{"compound": "orthorhombic Ti4CN3", "space_group": "No. 65", "system": "uniaxially strained by +1.6% along [010]", "method": "PET-OMAD-S (machine-learned potential)", "atomic volume [Å³/atom]": 9.5}
{"compound": "tetragonal Pu2Pt2Ga", "space_group": "No. 127", "method": "HSE06", "remark": "not the ground state", "atomic volume [Å³/atom]": 22.2}
{"compound": "T′-La2CuO4", "space_group": "I4/mmm", "system": "-0.8% biaxial strain in the (100) plane", "method": "r2SCAN", "atomic volume [Å³/atom]": 14.2, "observed": "unstrained La2CuO4 (Cmce): volume = 13.63 Å³/atom (diffraction)"}
{"compound": "orthorhombic MgZnGa2Al2O8", "space_group": "No. 44", "system": "-0.5% biaxial strain parallel to (001)", "method": "SevenNet-l3i5 (machine-learned potential)", "atomic volume [Å³/atom]": 10.2}
{"compound": "trigonal Cd2ZnS2Se", "space_group": "No. 156", "system": "P = 4.5 GPa", "method": "PET-MAD-S 1.6 (machine-learned potential)", "atomic volume [Å³/atom]": 22.8}
{"compound": "C9H4Cl3IO", "space_group": "P-1", "system": "at 1.5 GPa", "method": "MACE-MPA-0+D3(BJ) (machine-learned potential)", "atomic volume [Å³/atom]": 14.4, "observed": "C9H4Cl3IO (P-1) at ambient pressure: volume = 15.76 Å³/atom (296 K, diffraction)"}
{"compound": "cubic Rb3SbBr6", "space_group": "No. 225", "system": "P = 6 GPa", "method": "r2SCAN", "atomic volume [Å³/atom]": 34.2}
{"compound": "MgSn2As2", "space_group": "Cmc21", "method": "PET-OMat-S+D3(BJ) (machine-learned potential)", "atomic volume [Å³/atom]": 23.9}